La2MnPdSi2 in P21/c by GGA-PBE → net spin moment 0.00 μ_B/atom
NbVO4 in Cmmm, (001) plane strained biaxially by +3%, remaining dimensions unchanged by GGA-PBEsol → net spin moment 0.30 μ_B/atom
MnCs2As2O7 in Cc by r2SCAN meta-GGA → net spin moment 0.00 μ_B/atom
L12 Fe3Ga in Pm-3m by GGA-PBE → net spin moment 1.74 μ_B/atom
Sn8CuGd4 in Pmm2 by PBE+U → net spin moment 2.20 μ_B/atom
MnP-type FeAs in Pnma, +3% (001) biaxial strain by SCAN → net spin moment 0.00 μ_B/atom
NiCo2Ir in P3m1 by GGA-PBE → net spin moment 1.07 μ_B/atom
inverse Heusler NiFe2Si by GGA-PBE → net spin moment 1.19 μ_B/atom; vs experiment: saturation moment per atom = 1.025 μB (inverse Heusler, Hg2CuTi type, SQUID magnetometry)